According to hybrid DFT (HSE06), Ga6As5Sb (P-4m2) (on the lattice of Al6As5Sb) has a calculated smallest direct gap of 0.956 eV.
At the r2SCAN+rVV10 level, PdO2 (P-3m1) shows an electron effective mass of 0.70 m_e.
At the r2SCAN+rVV10 level, trigonal MoPtTe4 (P-3m1) (remark: without LO-TO splitting) shows a highest zone-center phonon of 179 cm-1.
At the HISS level, cubic AlGaN2Y6 (Fm-3m) shows a volume of 21.3 Å³/atom.
At the DFT (LDA) level, monoclinic HfO2 (P21/c) (-1.2% uniaxial strain along [100]) shows a calculated smallest direct gap of 3.971 eV. Measurements on unstrained HfO2 (monoclinic, P21/c) find a smallest direct gap of 5.61 eV (powder, 300 K, diffuse reflectance).
According to OFR2, trigonal Ga2MnRu3 (P-3m1) has a magnetic moment of 0.40 μB/atom.
At the hybrid DFT (HSE06) level, sphalerite-type cadmium telluride (+3% shear strain between [001] and [110]) shows a calculated smallest direct gap of 1.423 eV, an energy relative to the unstrained cell of 2.035 meV/atom and a shear stress of 0.614 GPa. Experimentally, unstrained CdTe (F-43m) has a band gap of 1.5 eV (bulk).
According to DFT (r2SCAN), trigonal C6Si5Ta (P3m1) has a density of states within about 0.4 eV of the Fermi level of 0.155 states/eV per atom.
At the MACE-MPA-0 (machine-learned potential) level, MgGdSc2Pt2 (C2/m) shows a volume of 21.0 Å³/atom.
According to DFT (r2SCAN), rhombohedral AsGaInSb (R3m) (remark: without LO-TO splitting) has a highest zone-center phonon of 247 cm-1.
At the DFT-PBEsol level, tetragonal BaBiFZn (P4/nmm) (remark: without LO-TO splitting) shows a highest zone-center phonon of 220 cm-1.
According to rVV10, SbBiTeSe2 (Cm) has a volume of 31.4 Å³/atom.
According to DFT-PBEsol, monoclinic Ag2O4Rb2Th (C2/m) has an electron effective mass of 0.59 m_e.
At the DFT (r2SCAN) level, tetragonal CuIrNi (I4mm) (at 7.5 GPa) shows a lattice constant a of 2.607 Å, a lattice constant c of 10.45 Å, a density of 14.70 g/cm³, a mean distance to the nearest neighbour of 2.490 Å, a shortest distance from Cu to its first shell of neighbours of 2.479 Å and a longest distance from Cu to its first shell of neighbours of 2.619 Å.
At the HISS level, trigonal Co2CuNb3 (P-3m1) shows a volume of 14.0 Å³/atom.
According to MACE-MPA-0 (machine-learned potential), Heusler AlPd2Zr (+3% biaxial strain in the (001) plane, other dimensions held) has an energy relative to the unstrained cell of 24.62 meV/atom and a mean in-plane stress, positive in tension of 7.255 GPa.
According to hybrid DFT (HSE06), monoclinic GeMg4S2Se3 (Cm) has a volume of 19.8 Å³/atom.
According to DFT-PBEsol, hexagonal Co3Si (P63/mmc) (+2% biaxial strain in the (10-10) plane) (remark: without LO-TO splitting) has a highest zone-center phonon of 357 cm-1.
According to hybrid DFT (HSE06), cubic AlCa3O (Pm-3m) (on the lattice of Ca3InO) has a density of states within about 0.2 eV of the Fermi level of 0.366 states/eV per atom.
According to WC, hexagonal AsCaLi (P63/mmc) has a hole mass (harmonic mean over directions) of 0.200 m_e.
At the r2SCAN+rVV10 level, monoclinic Se6Sn2Ti (C2/m) (-2% biaxial strain in the (001) plane) shows a lattice constant a of 13.59 Å, a lattice constant b of 3.666 Å, a lattice constant c of 9.200 Å, a density of 5.707 g/cm³, a mean distance to the nearest neighbour of 2.623 Å and a shortest distance from Sn to its first shell of neighbours of 2.663 Å.
According to DFT (LDA), rhombohedral Bi2O6PbSn (R3) has a formation energy of -1.35 eV/atom.
At the DFT (r2SCAN) level, monoclinic PbSn2Ta9 (C2/m) (-2.4% biaxial strain in the (100) plane) shows a lowest optical phonon at the zone centre (negative if imaginary) of 26.31 cm⁻¹.
At the DFT (r2SCAN) level, NaCl-type barium telluride (at 0.5 GPa) shows a volume of 43.4 Å³/atom. In experiments on BaTe (Fm-3m) at ambient pressure, the volume is 42.62 Å³/atom (diffraction).
According to DFT-PBEsol, monoclinic In2S2Se (Cc) has a hole mass (harmonic mean over directions) of 0.467 m_e, a shear modulus (Hill average) of 13.05 GPa, a Young's modulus (Hill average) of 32.81 GPa, a Poisson's ratio (Hill average) of 0.257 and a longitudinal speed of sound in a polycrystal of 2.949 km/s.
At the TASK level, CuO (P42/mmc) (on the lattice of PdO) shows a density of states within about 0.2 eV of the Fermi level of 0.591 states/eV per atom and a mean Fermi velocity of 2.743 10⁵ m/s.
At the SCAN level, MnHfO3 (R-3) shows a magnetic moment of 0.00 μB/atom.
According to DFT (r2SCAN), h-MgO (P63/mmc) (at 2 GPa) has a lowest optical phonon at the zone centre (negative if imaginary) of 291.3 cm⁻¹, a mean lattice thermal conductivity at 300 K of 89.91 W/(m K), a lattice thermal conductivity across the c axis at 300 K of 64.67 W/(m K), a lattice thermal conductivity along the c axis at 300 K of 140.4 W/(m K) and a mean lattice thermal conductivity at 300 K with a single isotope of each element of 98.03 W/(m K). Experimentally, MgO (Fm-3m) at ambient pressure has a thermal conductivity of 52 W/(m K) (300 K, handbook value) and a thermal conductivity of 37.7 W/(m K) (298 K). Experimentally, MgO (cubic, Fm-3m) at ambient pressure has a thermal conductivity of 36 W/(m K).
At the PET-OMAD-S (machine-learned potential) level, rhombohedral KRhSe2 (R3m) (remark: without LO-TO splitting) shows a highest zone-center phonon of 232 cm-1.
According to DFT (r2SCAN), LaTiPt2Zn (I-4m2) (+2.25% biaxial strain in the (100) plane) (remark: without LO-TO splitting) has a highest zone-center phonon of 224 cm-1.
At the vdW-DF3-opt2 level, orthorhombic ruthenium(III) oxide (Immm) shows a calculated band gap of 0.00 eV.
According to DFT-PBEsol, trigonal Cd3MgTe4 (P3m1) (-1% uniaxial strain along [1-100]) (remark: without LO-TO splitting) has a highest zone-center phonon of 257 cm-1.